Benchmark for (NH4)2VF5 (Pnma)

### Volume
| source | value | notes |
|---|---|---|
| r2SCAN+U+rVV10 | 8.02 Å³/atom | calculated |
| lab | 8.23 Å³/atom | 93 K, diffraction |